Simulation summary

| Crystal | Space group | System | Theory | Remark | Result | experiment |
|---|---|---|---|---|---|---|
| Hf2In4Ga | P4/mbm | (100) surface, 15.0 Å film | r²SCAN | - | WF 3.91 eV | - |
| CaMnOS | Cmc2_1 | neutral sulfur vacancy, 32-atom simulation cell | HSE06 | not the ground state | largest atomic shift in the host crystal 0.306 angstrom | - |
| Ba2WO5 | Pnma | lithium at the tungsten position, 1-in-4 replacement | PBEsol | - | net spin magnetic moment per cell 1 μ_B; largest local magnetic moment (spin contribution) 0.269 μ_B | - |
| Rb2PdSe2 | Immm | - | HSE06 | - | a 3.804 angstrom; lattice parameter b 7.683 angstrom; lattice parameter c 10.21 angstrom; crystallographic density Dx 4.844 g/cm3; mean NN distance 2.905 angstrom; mean separation ⟨d⟩ between rubidium and its 17 closest neighbors 3.909 angstrom | - |
| ThZrTiO6 | Cm | (010) surface, 7.8 Å film | HISS | - | calculated minimum direct band gap 5.878 eV | - |
| Ga5Al3P5As3 | P1 | neutral aluminum on the gallium site (site 4 of 5), 32-atom supercell, elemental reference states | r²SCAN | - | defect formation enthalpy ΔHf -0.09 eV | - |
| gahnite (ZnAl2O4) | - | vanadium at the zinc position, 1-in-8 replacement | PBEsol+DMFT | - | max. long-lived d moment (PM state) 2.888 μ_B; instantaneous d-shell moment (maximum over sites) 2.951 μ_B | - |
| CsK5H4F2 | C2/m | - | r²SCAN | - | incompressibility 19 GPa | - |
| Ta3Ni | Pm-3n | - | r²SCAN | - | average volume per atom 16.2 Å³ per atom | - |
| P2S5 | C2/c | germanium at the phosphorus position, 1-in-8 replacement | r2SCAN0 | doubtful | calculated largest spacing between adjacent energy levels near the Fermi level 2.002 eV | - |
| In4Ga11GeP4Sb12 | Cm | - | r²SCAN | - | a 12.20 angstrom; lattice parameter b 17.16 angstrom; lattice parameter c 10.53 angstrom | - |
| TaMoSe4 | Pmma | - | r2SCAN+D3(BJ) | - | electronic density of states near the Fermi level (within about 0.4 eV) 0.504 states/eV per atom | - |
| Rh3Ga4 | R-3m | neutral gallium vacancy (11-fold site), 28-atom simulation cell | r²SCAN | - | electronic density of states near the Fermi level (within about 0.4 eV) 0.427 states/eV per atom | - |
| Hg3Se2Te | Pmm2 | indium at the mercury position (site 4 of 4), 1-in-12 replacement | PBEsol+D3(BJ) | doubtful | substitution energy E_sub -0.42 eV | - |
| Sc6Se5S(010) surface | C2/m | d_slab = 5.7 Å | r²SCAN | - | WF 2.98 eV | - |
| Li2CaAg2P2 | R-3m | - | r2SCAN+SOC | - | electronic density of states near the Fermi level (within about 0.2 eV) 0.069 states/eV per atom | - |
| Sr3AlGaAs4 | C2 | - | PBEsol | - | E_form -0.91 eV/atom | - |
| Y3RhPd2InSn2 | Amm2 | - | r²SCAN | - | E_form -0.97 eV/atom | - |
| LaIrAs2(11-20) surface | R-3m | d_slab = 4.1 Å | PBEsol | - | WF 3.73 eV | - |
| Hf3C2O(100) surface | C2/m | d_slab = 14.6 Å | r²SCAN | - | WF 2.87 eV | - |
| MgYSc4 | P4/mmm | La substituting for Y, 1 in 4 | SG4 | doubtful: it includes the strain energy of another functional's geometry | substitution energy E_sub 0.05 eV | - |
| MgY2Cu2(100) surface | P4/mbm | d_slab = 11.4 Å | LDA | - | WF 3.39 eV | - |
| bowieite (Rh2S3) | - | (010)-oriented surface, d_slab = 8.9 Å | HISS | - | calculated band gap 0.94 eV | bulk Rh2S3 (Pbcn): band gap 0.8 eV (300 K, thermal activation) |
| LaPtPdIn | P-6m2 | silver at the platinum position, 1-in-8 replacement | HSE06 | - | substitution energy E_sub 1.36 eV | - |